Measurements on WO3 (P21/c) find a volume of 13.24 Å³/atom (diffraction). With DFT-r2SCAN, we obtain for WO3 [R-3c] a volume of 13.1 Å³/atom.

With DFT-r2SCAN, we obtain for KAlSn [P4/nmm] a volume of 29.9 Å³/atom.

With r²SCAN+rVV10, we obtain for NaCu4P2 [R-3m, no. 166] a volume of 14.7 Å³/atom.

Calculations on Li3TlF6 [P-3c1, no. 165] with DFT-r2SCAN yield a volume of 11.0 Å³/atom.

In experiments on YInO3 (P63cm), the volume is 13.86 Å³/atom (diffraction). With DFT-r2SCAN, we obtain for yttrium indium oxide [R3c, no. 161] a volume of 13.6 Å³/atom.

With DFT-PBE, we obtain for CsTiCuBi2 [I-4m2, no. 119] a volume of 32.5 Å³/atom.

Calculations on NaIrS2 [R3m, no. 160] with DFT-r2SCAN yield a volume of 18.1 Å³/atom.

With DFT-r2SCAN, we obtain for NaSiPS [I212121, no. 24] a volume of 21.3 Å³/atom.

Calculations on NaTaWO6 [R3, no. 146] with DFT-r2SCAN yield a volume of 12.7 Å³/atom.

Calculations on RbLiTe [P63/mmc] with DFT-HSE06 yield a volume of 34.2 Å³/atom.

With DFT-r2SCAN, we obtain for HfCuGeAs [P4/nmm, no. 129] a volume of 16.4 Å³/atom.

With DFT-PBEsol, we obtain for ScRh4Ir [C2/m] a volume of 14.2 Å³/atom.

Calculations on Na5Si(PO4)3 [R3c] with DFT-PBEsol yield a volume of 10.8 Å³/atom.

Calculations on In2Pb4Sn [P-1] with r²SCAN+rVV10 yield a volume of 28.8 Å³/atom.

With r²SCAN+rVV10, we obtain for NaAs3O4Cl2 [P1, no. 1] a volume of 16.6 Å³/atom.

Calculations on NaCa4 [P63/mmc] with DFT-r2SCAN yield a volume of 42.6 Å³/atom.

In the lab, LiAlCl4 (P21/c) shows a volume of 24.63 Å³/atom (diffraction). With r²SCAN+rVV10, we obtain for lithium tetrachloroaluminate [I-4, no. 82] a volume of 24.9 Å³/atom.

With DFT-r2SCAN, we obtain for Nb3Ru5B2 [P4/mbm, no. 127] a volume of 13.3 Å³/atom.

With DFT-r2SCAN, we obtain for In3PTe2 [R3m, no. 160] a volume of 33.4 Å³/atom.

When TiH2 (Fm-3m) is measured, the volume is 7.42 Å³/atom (diffraction). With DFT-r2SCAN, we obtain for TiH2 [P-62m] a volume of 6.9 Å³/atom.

With DFT-r2SCAN, we obtain for Ac2IrTl4In4 [P4/mmm, no. 123] a volume of 27.5 Å³/atom.

With r²SCANh, we obtain for PbCdP2Se6 [P21, no. 4] a volume of 26.8 Å³/atom.

Calculations on Li2Al [Cmcm, no. 63] with DFT-r2SCAN yield a volume of 16.6 Å³/atom.

Experimentally, Na2Sb4O7 (C2/c) has a volume of 17.61 Å³/atom (diffraction). Calculations on Na2Sb4O7 [C2/c, no. 15] with DFT-r2SCAN yield a volume of 18.3 Å³/atom.

Calculations on Cu2Ag7AuAlO2 [P3m1, no. 156] with r²SCAN+rVV10 yield a volume of 14.4 Å³/atom.

In the lab, ZnCl2 (P21/c) shows a volume of 25.33 Å³/atom (diffraction). With r²SCAN+D4, we obtain for α-zinc chloride a volume of 24.6 Å³/atom.

Experimentally, Mg3As2 (Pn-3m) has a volume of 22.70 Å³/atom (diffraction). Calculations on magnesium arsenide [I-42d, no. 122] with r²SCAN+rVV10 yield a volume of 23.6 Å³/atom.

Calculations on RaSr3 [Pm-3m, no. 221] with DFT-r2SCAN yield a volume of 60.9 Å³/atom.

Experimentally, InTe (Fm-3m) has a volume of 29.22 Å³/atom (diffraction). With vdW-DF3-opt2, we obtain for indium monotelluride [P63/mmc, no. 194] a volume of 36.0 Å³/atom.

Experiment gives LiIrB (Fddd) a volume of 12.21 Å³/atom (diffraction). With DFT-r2SCAN, we obtain for LiIrB [Fddd, no. 70] a volume of 12.1 Å³/atom.

Calculations on Sb2SiS3F4 [P31m, no. 157] with r²SCAN+rVV10 yield a volume of 19.3 Å³/atom.

Calculations on V2TcRu [Fm-3m, no. 225] with DFT-PBEsol yield a volume of 13.2 Å³/atom.